At the revTPSS level, Al3Cu2Pt in Fmm2 shows a theoretical band gap of 0.00 eV.

According to HSE06@PBE, InGaAl4N6 in P3m1 (+2.4% biaxial strain in the (11-20) plane) has a theoretical band gap of 2.25 eV.

According to PW91, AlGa2NP2 in Imm2 has a theoretical band gap of 0.38 eV.

According to LDA, trigonal Te in P3221 (+1.6% biaxial strain in the (0001) plane) has a theoretical band gap of 0.22 eV. In experiments on unstrained Te (P3121), the band gap is 0.33 eV (298 K).

According to PBE+D3, wurtzite gallium phosphide in P63mc (under biaxial strain of -0.75% in the (0001) plane) has a theoretical band gap of 1.45 eV. Experimentally, GaP (P63mc) has a band gap of 2.19 eV (nanostructure, film, 10 K, photoluminescence excitation).

At the GGA-PBEsol level, VLiCs2S4 in Fddd shows a theoretical band gap of 1.57 eV.

At the LDA level, BST50 (BaSrTi2O6) in P4/mmm (under biaxial strain of -0.75% in the (001) plane) shows a theoretical band gap of 1.74 eV. In experiments on Ba0.5Sr0.5TiO3 (alloy, Pm-3m), the optical gap is 3.05 eV (film, spin-coated at 5500 rpm on Si(100), annealed 850 C, reflectance Tauc plot).

According to HSE06@PBE, B-tantala (+2.25% (010) biaxial strain, out-of-plane dimension fixed) has a theoretical band gap of 4.77 eV. Measurements on unstrained Ta2O5 (Amm2) find a band gap of 4.0 eV (powder, diffuse reflectance).

According to vdW-DF-cx, Ir2Cu3Al3 in C2/m has a theoretical band gap of 0.00 eV.

According to GGA-PBE, Rh3Si2 in P-3m1 (under biaxial strain of +3% in the (10-10) plane) has a theoretical band gap of 0.00 eV.

According to HSE, HgCdSe2 in P3m1 has a theoretical band gap of 0.19 eV.

According to r2SCAN+rVV10, CdBe3O4 in I-42m has a theoretical band gap of 3.64 eV.

At the GGA-PBEsol level, SiO2 in Fd-3m shows a theoretical band gap of 5.45 eV. Measurements on SiO2 (phase not stated) find a band gap of 9.0 eV (300 K).

According to GW (G₀W₀@PBE), defect chalcopyrite mercury gallium selenide (uniaxial strain ε = +1.5% along [001]) has a theoretical band gap of 1.79 eV. Experiment gives unstrained HgGa2Se4 (I-4) a band gap of 1.95 eV (300 K, unpolarized, optical absorption).

According to r²SCAN, Hf2BaCaO6 in Amm2 (at the lattice parameters of CaPbHf2O6) has a theoretical band gap of 4.32 eV.

At the HSEsol level, BiSrSbO6 in P312 (at 10 GPa) shows a theoretical band gap of 3.43 eV.

According to PW91, GeGa2Te4 in I-4m2 has a theoretical band gap of 0.00 eV.

At the LDA level, Zn2SSe in P-4m2 shows a theoretical band gap of 1.52 eV.

At the HSE level, AlBN2 in P-6m2 (at 4.5 GPa) shows a theoretical band gap of 3.16 eV.

According to mBJ, Zn6Cd2S5Se3 in P3m1 (under biaxial strain of +1.5% in the (11-20) plane) has a theoretical band gap of 2.05 eV.

At the HSE06@PBE level, PbSb2O6-type CaSb2O6 in P-31m shows a theoretical band gap of 4.64 eV. Experiment gives it a band gap of 5.0 eV (powder, optical).

At the GGA-PBE level, SnO2 in P3221 (on the lattice of TiO2) shows a theoretical band gap of 1.96 eV. In the lab, SnO2 (P42/mnm) shows a band gap of 3.5 eV (n-type electrode).

According to HSE06@PBE, 4H-silicon carbide (under biaxial strain of -0.75% in the (0001) plane) has a theoretical band gap of 3.13 eV. When unstrained SiC (4H, P63mc) is measured, the band gap is 3.2 eV (300 K).

According to GGA-PBE, Mn2FePd3 in Cmmm has a theoretical band gap of 0.00 eV.